| Compound | Symmetry | Case | Method | Remark | Calculated band gap [eV] | measured |
|---|---|---|---|---|---|---|
| tetragonal Li2HgO2 | I4/mmm, tetragonal | - | r2SCAN+rVV10 | - | 1.27 | - |
| rhombohedral Na2Cd(CO3)2 | R-3, rhombohedral | - | HSE06 hybrid DFT | - | 5.03 | - |
| hexagonal GdNiZn | P-62m, hexagonal | - | r2SCAN meta-GGA | - | 0.00 | - |
| trigonal Tl3SbO3 | P-3, trigonal | - | HSE06 hybrid DFT | - | 1.50 | - |
| Nb3Ru2CuSn3 | Imm2 | - | HSE06 hybrid DFT | - | 0.67 | - |
| hexagonal KBeSb | P63/mmc, hexagonal | - | HSE06 hybrid DFT | - | 1.40 | - |
| orthorhombic ScInSeBr2 | Pnma, orthorhombic | - | HSE06 hybrid DFT | - | 2.11 | - |
| tetragonal RbAcMo2O8 | I-4m2, tetragonal | - | r2SCAN meta-GGA | - | 4.23 | - |
| orthorhombic Cd2SiO4 | Fddd, orthorhombic | - | HSE06 hybrid DFT | - | 3.21 | - |
| tetragonal CdI | I4/mmm, tetragonal | - | HSE06 hybrid DFT | - | 0.48 | - |
| tetragonal SrThOS2 | P4/nmm, tetragonal | - | r2SCAN+rVV10 | - | 1.71 | - |
| cubic LaPt | Pm-3m, cubic | - | r2SCAN+rVV10 | - | 0.00 | LaPt (Cmcm): band gap = 0 eV (a metal, no gap) |
| cubic Cs2NiF6 | Fm-3m, cubic | - | DD-r2SCANH with spin-orbit coupling | - | 7.83 | - |
| CdAlCl4 | P-1 | - | r2SCAN meta-GGA | - | 3.39 | - |
| CsAlS2 | C2/c | start: r²SCAN | GW (G0W0 from r2SCAN) | - | 5.69 | - |
| CrB-type YSi | Cmcm | - | GGA-PBE | - | 0.00 | band gap = 0 eV (metallic, no gap) |
| BPS4 | I222 | - | GW (G0W0 from r2SCAN) | - | 3.94 | BPS4 (alloy, Ibam): band gap = 3.3 eV (UV-vis-NIR spectroscopy) |
| HfBrCl | P-3m1 | - | DD-RSH-CAM with spin-orbit coupling | - | 1.23 | - |
| V3GeC | Cmcm | - | r2SCAN meta-GGA | - | 0.00 | - |
| tetragonal LiBa2ScSi2 | P-4m2, tetragonal | - | r2SCAN+rVV10 | - | 0.00 | - |
| K3RhF6 | P21/c | - | HSE06 hybrid DFT | - | 4.71 | - |
| orthorhombic Li3MgAlTe4 | Pnma, orthorhombic | - | r2SCAN meta-GGA | - | 2.46 | - |
| tetragonal SmBe2Si2 | I4/mmm, tetragonal | - | r2SCAN meta-GGA | 4f levels left out | 0.00 | - |
| tetragonal BaSrCu4O4 | I-4m2, tetragonal | - | HSE06 hybrid DFT | - | 2.83 | - |